crystal & space group & experimental value & theory & remark & result \\
\hline
RhSiSe3Cl & R-3 & - & r2SCAN+rVV10 & - & magnetic moment per atom 0.00 μ_B/atom \\
MoNb2Ba2KO9 & Cmcm & - & r2SCAN & - & volume 13.4 Å³/atom \\
VTb3 & Pnma & - & r2SCAN & 4f moments left out & magnetic moment per atom 0.00 μ_B/atom \\
Sc2Mg2Te5 & C2/m & - & r2SCAN+rVV10 & - & formation enthalpy -1.19 eV per atom \\
SbO5As & P2_12_12_1 & - & r2SCAN & - & ρ 4.61 g/cm³; formation energy with respect to competing phases -77 meV atom⁻¹; cohesive energy (E_coh) 4.19 eV per atom \\
Sr2SbF & C2/m & - & r2SCAN & - & magnetic moment per atom 0.00 μ_B/atom \\
AlInZn2SeS4 & R3m & - & optB86b-vdW & - & formation enthalpy -0.77 eV per atom \\
TiYSr3O6 & R-3c & - & r2SCAN & - & volume 14.4 Å³/atom \\
InGe3N5 & P21 & - & r2SCAN & - & ρ 5.63 g/cm³; formation energy with respect to competing phases 73 meV atom⁻¹; cohesive energy (E_coh) 4.30 eV per atom \\
Lu2Zn2O5 & P2/m & - & r2SCAN & - & volume 12.8 Å³/atom \\
Ti2GeO2 & Pnma & - & r2SCAN & - & ρ 5.52 g/cm³; formation energy with respect to competing phases 299 meV atom⁻¹; cohesive energy (E_coh) 5.78 eV per atom; DOS(E_F) 0.38 per eV per atom \\
Al22GdO34 & P-1 & - & r2SCAN & - & energy gain ΔE of the spin-spiral (SS) state vs. the lowest collinear state 0.0 meV per magnetic atom; angular deviation δθ from collinearity for the nearest twisted spin pair in the magnetic spiral 0.00 deg; spin-spiral twist rate q 0 ° per nm \\
NiTe2 & Fd-3m & NiTe2 (melonite, P-3m1): density 7.72 g/cm³ & r2SCAN+rVV10 & - & ρ 7.18 g/cm³; formation energy with respect to competing phases 25 meV atom⁻¹; cohesive energy (E_coh) 3.53 eV per atom; DOS(E_F) 0.49 per eV per atom \\
beta-TeO2 & Pbca & density 5.75 g/cm³ (tellurite, X-ray) & r2SCAN+D4 & - & ρ 5.73 g/cm³; formation energy with respect to competing phases -59 meV atom⁻¹ \\
Rh2Ni2O5 & P1 & - & r2SCAN+U & - & formation enthalpy -1.05 eV per atom \\
RuNdSi2 & P2_1/m & - & r2SCAN & - & ρ 6.77 g/cm³; formation energy with respect to competing phases -32 meV atom⁻¹; DOS(E_F) 0.39 per eV per atom \\
Ru2MnTi & Fm-3m & - & r2SCAN & - & magnetic moment per atom 0.00 μ_B/atom \\
BaLiCl3 & Pnma & - & r2SCAN0 & - & formation enthalpy -2.65 eV per atom \\
CrMgSb & P4/nmm & - & r2SCAN+rVV10 & - & bulk modulus B_0 63 GPa \\
VTa3 & R-3m & - & r2SCAN & - & formation enthalpy 0.04 eV per atom \\
IrCuO2 & Pmmm & - & r2SCAN & - & magnetic moment per atom 0.00 μ_B/atom \\
Hf2ZnCu5Cs4F24 & C2/m & - & r2SCAN+U & - & volume 16.8 Å³/atom \\
zircon-type CrYO4 & - & volume 13.17 Å³/atom (diffraction) & r2SCAN+U & - & volume 13.2 Å³/atom \\
CoNiO3 & R3 & - & r2SCAN+U & - & highest magnetic moment on any atom 1.48 μB; magnetization 0.27 T; ferromagnetic stabilization energy relative to the lowest competing magnetic order 22 meV per magnetic atom \\
Fe3Lu & R-3m & - & r2SCAN with spin-orbit coupling in second variation & - & r2SCAN m_orb at the site with the largest local moment 0.031 μB \\
LiMn2RhPt2 & P4/mmm & - & r2SCAN & - & ρ 11.98 g/cm³; formation energy with respect to competing phases 172 meV atom⁻¹; cohesive energy (E_coh) 4.58 eV per atom; DOS(E_F) 0.41 per eV per atom \\
CrMnF7 & C2 & - & r2SCAN+U+rVV10 & - & highest magnetic moment on any atom 2.40 μB; magnetization 0.00 T; ferromagnetic stabilization energy relative to the lowest competing magnetic order -2 meV per magnetic atom \\
Zr2Y2O2N2I3F & P2_1/m & - & r2SCAN+rVV10 & - & computed E_gap 1.76 eV \\
HfLi2TeO6 & Pnn2 & - & derived from the RPA on the volume (on r2SCAN's orbitals) & - & theoretical density from the RPA equilibrium volume 6.17 g/cm³ \\
TcCu2F6 & P-31m & - & HSE06 & - & computed minimum vertical gap between the valence and conduction bands 1.91 eV \\
SnAl2O5 & C2/c & - & r2SCAN+rVV10 & - & formation enthalpy -2.81 eV per atom \\
WIrSe5 & P-3 & - & r2SCAN+rVV10 & - & magnetic moment per atom 0.00 μ_B/atom \\